Calculated properties

K2Sb4O11 (space group C2/m, monoclinic) was studied in r2SCAN meta-GGA, where its mean atomic volume equals 15.6 Å3/atom.
Within r2SCAN meta-GGA, V3NiIr2 (space group Cmmm) is found to have a mean atomic volume of 13.0 Å3/atom.
Within r2SCAN+rVV10, K2HgSnTe2Se2 (space group Fmm2) is found to have a mean atomic volume of 31.2 Å3/atom.
MnY4Ge8 (space group Pmm2, orthorhombic) was studied in r2SCAN meta-GGA, where its mean atomic volume equals 20.8 Å3/atom.
Within r2SCAN meta-GGA, SmYO4 (space group Cm, monoclinic) is found to have a mean atomic volume of 13.3 Å3/atom.
Au3Pd4Ti2 (space group C2/m, monoclinic) was studied in r2SCAN meta-GGA, where its mean atomic volume equals 15.7 Å3/atom.
RhSrBaO3 (space group C2/m, monoclinic) was studied in r2SCAN meta-GGA, where its mean atomic volume equals 16.1 Å3/atom.
BaGa4Se7 (BGSe) (space group Pmn21, orthorhombic) was studied in r2SCAN+rVV10, where its mean atomic volume equals 25.9 Å3/atom. Measurements on BaGa4Se7 (Pc) find a volume of 26.01 Å³/atom (93 K, diffraction).